Computed values

At the MS2 level, monoclinic Sn₂Zn₃SeTe₄ in Cm, No. 8 (remark: doubtful: it includes the strain energy of another functional's geometry) shows a formation energy from the elements of -0.21 eV/atom.

According to PET-OMAD-S (machine-learned potential), monoclinic Ru₃Sb₄ in C2/m, No. 12 has a formation energy from the elements of -0.11 eV/atom.

At the r²SCAN level, trigonal MgZn₄CoO₆ in P3m1, No. 156 (remark: not the ground state; doubtful: it includes the strain energy of another functional's geometry) shows a formation energy from the elements of -1.74 eV/atom.

According to r²SCAN, rhombohedral ordered Mg₀.₅Zn₀.₅O in R3̄m, No. 166 (remark: doubtful: it includes the strain energy of another functional's geometry) has a formation energy from the elements of -2.30 eV/atom.

According to r2SCAN+rVV10, hexagonal rhenium diboride in P6₃/mmc, No. 194 (remark: doubtful: it includes the strain energy of another functional's geometry) has a formation energy from the elements of -0.44 eV/atom.

At the GGA-PBEsol level, orthorhombic MgTiPBr in Pmm2, No. 25 shows a formation energy from the elements of -0.49 eV/atom.

At the r²SCAN level, tetragonal LaZnSb₂ in P4/nmm, No. 129 (remark: doubtful: it includes the strain energy of another functional's geometry) shows a formation energy from the elements of -0.74 eV/atom.

At the GGA-PBEsol level, tetragonal Ca₂BiTaO₆ in I4/m, No. 87 shows a formation energy from the elements of -2.54 eV/atom.

At the SevenNet-l3i5 (machine-learned potential) level, cubic KLaHf₂O₆ in Fm3̄m, No. 225 shows a formation energy from the elements of -3.21 eV/atom.

According to GGA-PBE, YLuSi2O7 in C2 has a formation energy from the elements of -3.27 eV/atom.

According to GGA-PBEsol, monoclinic MgZn₂O₃ in Cc, No. 9 has a formation energy from the elements of -1.89 eV/atom.

In the lab, WMnO4 (P2/c) shows a formation enthalpy of -1305 kJ/mol (powder, 298.15 K). At the GGA-PBE level, orthorhombic WMnO₄ in Cmmm, No. 65 shows a formation energy from the elements of -1.89 eV/atom.

According to GGA-PBEsol, LiCaPbNbO6 in F-43m has a formation energy from the elements of -2.04 eV/atom.

At the LDA level, rhombohedral Sc₂YGa₂N₅ in R3m, No. 160 shows a formation energy from the elements of -1.66 eV/atom.

At the RPBE level, rhombohedral Hf₂ZrGeO₈ in R3m, No. 160 (remark: doubtful: it includes the strain energy of another functional's geometry) shows a formation energy from the elements of -2.60 eV/atom.

According to GGA-PBEsol, tetragonal V₂HfCN₂ in I4/mmm, No. 139 has a formation energy from the elements of -1.03 eV/atom.

At the GGA-PBE level, Ti2ZnN2 in P4mm shows a formation energy from the elements of -0.83 eV/atom.

At the LDA level, SnMoTe4 in P2/m (remark: doubtful: it includes the strain energy of another functional's geometry) shows a formation energy from the elements of -0.08 eV/atom.

According to vdW-DF2, orthorhombic Au₄PbSnP₄ in Amm2, No. 38 has a formation energy from the elements of -0.04 eV/atom.

According to RPBE, rhombohedral BeMg₃S₃Se in R3m, No. 160 has a formation energy from the elements of -1.14 eV/atom.

According to GGA-PBEsol, trigonal Ga₃NPAs in P3m1, No. 156 (remark: doubtful: it includes the strain energy of another functional's geometry) has a formation energy from the elements of -0.19 eV/atom.

According to r²SCAN, CsCrBr3 in C2/m (remark: doubtful: it includes the strain energy of another functional's geometry) has a formation energy from the elements of -1.57 eV/atom.

At the r²SCAN level, rhombohedral FeNiO₃ in R3̄, No. 148 (remark: doubtful: it includes the strain energy of another functional's geometry) shows a formation energy from the elements of -1.35 eV/atom.

At the GGA-PBE level, monoclinic ordered Sn₀.₁₂₅Si₀.₃₇₅Ge₀.₅ in Cc, No. 9 shows a formation energy from the elements of 0.08 eV/atom.